Calculated properties

According to PBE, anatase TiO2 in I41/amd (-2% biaxial strain in the (001) plane) has an average volume per atom of 12 Å³ per atom. Measurements on unstrained TiO2 (I41/amd) find a volume of 11.36 Å³/atom (diffraction).
At the PET-OMAD-S (machine-learned potential) level, Au₃In₂Sn in C2/m shows an average volume per atom of 21 Å³ per atom.
According to PBE, Zn2As2O7 in C2/m has an average volume per atom of 12 Å³ per atom. When Zn2As2O7 (C2/c) is measured, the volume is 12.13 Å³/atom (240 K, diffraction).
At the PBEsol level, ordered TaAs₁.₅P₀.₅ in Cm (+2% [001] uniaxial strain, lateral dimensions fixed) shows a strain energy Es of 6.107 meV per atom and a longitudinal stress in uniaxial tension (+) or compression (−) of 5.585 GPa.
At the SevenNet-l3i5 (machine-learned potential) level, ordered SnS₁.₄Se₀.₆ in P3m1 (remark: doubtful: it includes the strain energy of another functional's geometry) shows a ΔEf of -0.3 eV/atom.
At the r2SCAN level, AlB₅N₆ in P6̄2m (remark: doubtful) shows an average electron effective mass of 0.77 m_0.
According to PET-OMat-S (machine-learned potential), Al₄C₂Ge in R3m has a ΔEf of 0.1 eV/atom.
According to LDA (VWN), Cu₃Ni₂ in C2/m (+0.75% biaxial strain parallel to (100)) (remark: doubtful) has a density of electronic states g(E) within roughly 0.2 eV on either side of the Fermi level of 0.727 states/eV per atom.